Calculated properties

Within hybrid DFT (HSE06), Hg3Zn2Te5 (#8) is found to have a calculated maximum bandgap in the neighbourhood of the Fermi energy of 0.663 eV and a calculated energy of the lowest unoccupied state relative to the highest occupied state of 0.663 eV. A V_Sr× center (site 2 of 2) in Sr4CaTe5 (#139) (30-site supercell) was studied in hybrid DFT (HSE06) (remark: doubtful: the moment doesn't fit the electron count, so bands are partly filled on this k-mesh), where its calculated maximum bandgap in the neighbourhood of the Fermi energy equals 1.615 eV, its calculated energy of the lowest unoccupied state relative to the highest occupied state equals 0.000 eV, its total magnetization of the cell equals 1.25 Bohr magnetons and its highest spin moment of any atom equals 0.633 Bohr magnetons. Within HSE06+D3(BJ), a Te_S center (site 5 of 9) in Nb2S9 (#2) (doped with 2.78% tellurium) is found to have a calculated maximum bandgap in the neighbourhood of the Fermi energy of 1.779 eV and a calculated energy of the lowest unoccupied state relative to the highest occupied state of 1.779 eV. Within DFT (r2SCAN), Mg6NiO8 (Fm-3m) is found to have a calculated maximum bandgap in the neighbourhood of the Fermi energy of 2.062 eV and a calculated energy of the lowest unoccupied state relative to the highest occupied state of 2.062 eV. Within hybrid DFT (HSE06), an I_Se center in RuAsSe (#14) (substituted fraction x = 1/12) is found to have a calculated maximum bandgap in the neighbourhood of the Fermi energy of 0.626 eV and a calculated energy of the lowest unoccupied state relative to the highest occupied state of 0.000 eV. Within hybrid DFT (HSE06), a V_Ge× center in YLuGe2O7 (#5) (33-site supercell) is found to have a calculated maximum bandgap in the neighbourhood of the Fermi energy of 1.757 eV, a calculated energy of the lowest unoccupied state relative to the highest occupied state of 1.744 eV, a total magnetization of the cell of 4 Bohr magnetons and a highest spin moment of any atom of 1.042 Bohr magnetons. Within DD-r²SCANH, α-boron is found to have a calculated maximum bandgap in the neighbourhood of the Fermi energy of 2.132 eV and a calculated energy of the lowest unoccupied state relative to the highest occupied state of 2.132 eV. Experimentally, B (phase not stated) has a band gap of 1.5 eV (0 K). Within HSE06+D3(BJ), a N_S center (site 2 of 2) in Hf3TiS4Se4 (#164) (substituted fraction x = 1/12) is found to have a calculated maximum bandgap in the neighbourhood of the Fermi energy of 0.273 eV and a calculated energy of the lowest unoccupied state relative to the highest occupied state of 0.000 eV. Within DFT (PBEsol), a Hf_Ti center (site 5 of 5) in Ti5Pt5Ge3Si2 (#160) (doped with 6.67% hafnium) is found to have a calculated maximum bandgap in the neighbourhood of the Fermi energy of 0.912 eV and a calculated energy of the lowest unoccupied state relative to the highest occupied state of 0.912 eV. Within rVV10, a V_Se× center (site 2 of 6) in WMo3S2Se6 (#6) (24-site supercell) is found to have a calculated maximum bandgap in the neighbourhood of the Fermi energy of 0.298 eV and a calculated energy of the lowest unoccupied state relative to the highest occupied state of 0.298 eV. Within DD-RSH-CAM, a neutral O interstitial in Mg6MnO8 (Fm-3m) (30-atom cell) is found to have a calculated maximum bandgap in the neighbourhood of the Fermi energy of 4.986 eV, a calculated energy of the lowest unoccupied state relative to the highest occupied state of 4.986 eV, a total magnetization of the cell of 6 Bohr magnetons and a highest spin moment of any atom of 2.975 Bohr magnetons. Mg2ScSbO6 (#146) was studied in DD-r²SCANH, where its calculated maximum bandgap in the neighbourhood of the Fermi energy equals 7.051 eV and its calculated energy of the lowest unoccupied state relative to the highest occupied state equals 7.051 eV. NaCr5Se8 (C2/m) was studied in hybrid DFT (HSE06), where its calculated maximum bandgap in the neighbourhood of the Fermi energy equals 0.802 eV, its calculated energy of the lowest unoccupied state relative to the highest occupied state equals 0.802 eV and its highest spin moment of any atom equals 3.171 Bohr magnetons. Within DFT (PBEsol), a Ge_Si× center (site 6 of 8) in SnGeSi8 (#1) (30-site supercell) is found to have a calculated maximum bandgap in the neighbourhood of the Fermi energy of 0.230 eV and a calculated energy of the lowest unoccupied state relative to the highest occupied state of 0.230 eV. Within optB86b-vdW, Sc5In2AlN8 (#10) is found to have a calculated maximum bandgap in the neighbourhood of the Fermi energy of 1.222 eV and a calculated energy of the lowest unoccupied state relative to the highest occupied state of 1.222 eV. Within DFT-LDA, a Sn_Mg center (12-fold site) in magnesium heptaboride (#12) (substituted fraction x = 1/8) is found to have a calculated maximum bandgap in the neighbourhood of the Fermi energy of 0.885 eV and a calculated energy of the lowest unoccupied state relative to the highest occupied state of 0.000 eV. As measured, undoped MgB7 (Imma) has a band gap of 1.9 eV (single crystal, UV-vis spectroscopy). Sr2AlGeAs (#2) was studied in hybrid DFT (HSE06), where its calculated maximum bandgap in the neighbourhood of the Fermi energy equals 0.607 eV and its calculated energy of the lowest unoccupied state relative to the highest occupied state equals 0.607 eV. Within hybrid DFT (HSE06), a Se_Br center in Cs2PbGeBr6 (#225) (doped with 16.7% selenium) is found to have a calculated maximum bandgap in the neighbourhood of the Fermi energy of 0.998 eV and a calculated energy of the lowest unoccupied state relative to the highest occupied state of 0.000 eV. Within hybrid DFT (HSE06), Ga4Al2PAs5 (#6) is found to have a calculated maximum bandgap in the neighbourhood of the Fermi energy of 2.027 eV and a calculated energy of the lowest unoccupied state relative to the highest occupied state of 2.027 eV. A Ti_La center (site 2 of 2) in La2YScO6 (#146) (substituted fraction x = 1/6) was studied in hybrid DFT (HSE06) (remark: doubtful: the cell isn't fully relaxed), where its calculated maximum bandgap in the neighbourhood of the Fermi energy equals 2.949 eV, its calculated energy of the lowest unoccupied state relative to the highest occupied state equals 2.949 eV, its total magnetization of the cell equals 1 Bohr magnetons and its highest spin moment of any atom equals 0.837 Bohr magnetons. Cd8PS5Te2 (P-42m) (far pair) was studied in TM, where its calculated maximum bandgap in the neighbourhood of the Fermi energy equals 0.791 eV and its calculated energy of the lowest unoccupied state relative to the highest occupied state equals 0.000 eV. Within hybrid DFT (HSE06), a Mn_Ir center in NaMgIrH6 (#216) (substituted fraction x = 1/4) (remark: doubtful) is found to have a calculated maximum bandgap in the neighbourhood of the Fermi energy of 2.886 eV. An In_i× center in In3GaAl4N8 (#6) (32-site supercell) was studied in hybrid DFT (HSE06), where its calculated maximum bandgap in the neighbourhood of the Fermi energy equals 1.548 eV and its calculated energy of the lowest unoccupied state relative to the highest occupied state equals 0.000 eV. Cs2PtP2 (#63) was studied in hybrid DFT (HSE06), where its calculated maximum bandgap in the neighbourhood of the Fermi energy equals 1.657 eV and its calculated energy of the lowest unoccupied state relative to the highest occupied state equals 1.657 eV.